In experiments on Mo5Si3 (I4/mcm), the bulk modulus is 242 GPa (single crystal, average of single-crystal elastic constants). According to r2SCAN, tetragonal pentamolybdenum trisilicide (I4/mcm) has an incompressibility of 256 GPa.

According to r²SCAN+U, olivine-type lithium cobalt arsenate has an incompressibility of 93 GPa.

At the r²SCAN+rVV10 level, ScSbTe (Pnma) shows an incompressibility of 69 GPa.

According to r2SCAN, LiWRu2 (Fm-3m) has an incompressibility of 239 GPa.

At the r²SCAN+U level, LiMoO(PO4) (P-1) shows an incompressibility of 91 GPa.

According to r2SCAN, Pd4TlAs3 (Imm2) has an incompressibility of 108 GPa.

At the r2SCAN level, monoclinic trizinc diborate shows an incompressibility of 98 GPa.

As measured, Pb (Fm-3m) has a bulk modulus of 46 GPa (fcc). At the r2SCAN level, face-centered cubic elemental lead shows an incompressibility of 44 GPa.